Simulation summary

When Pd5Ga2O8 (space group No. 12) is calculated with r²SCAN, the volume is 12 Å³ per atom.

We ran r2SCAN+U on Ni2(SeO3)Cl2 (space group Pnma) and found that its volume is 15 Å³ per atom.

When Y2Tc3Rh (space group P63/mmc) is calculated with GGA-PBEsol, the volume is 18 Å³ per atom.

We ran r²SCAN on La2ZnSnO6 (space group No. 14) and found that its volume is 13 Å³ per atom.

When Be3N (space group No. 182) is calculated with r²SCAN, the volume is 8 Å³ per atom.

When Ra2BiO4 (space group No. 139) is calculated with r²SCAN, the volume is 19 Å³ per atom.

When Cs2SnCl6 (Fm-3m) is measured, the volume is 30.97 Å³/atom (diffraction). We ran r²SCAN on vacancy-ordered double perovskite Cs2SnCl6 and found that its volume is 32 Å³ per atom.

Experiment gives NbSe2 (P63/mmc) a volume of 21.44 Å³/atom (diffraction). We ran r2SCAN+rVV10 on 2H-NbSe2 (space group P63/mmc) and found that its volume is 22 Å³ per atom.

We ran optB86b-vdW on GeSe (space group Pnma) (no spin) and found that its volume is 24 Å³ per atom.

We ran rev-vdW-DF2 on ScInSb2B3N3Te6 (space group No. 143) and found that its volume is 24 Å³ per atom.

We ran HSE on Ag5Mn4Ga5CrTe15 (space group Cm) and found that its volume is 31 Å³ per atom.

When K2BeGeS4 (space group No. 5) is calculated with r²SCAN, the volume is 25 Å³ per atom.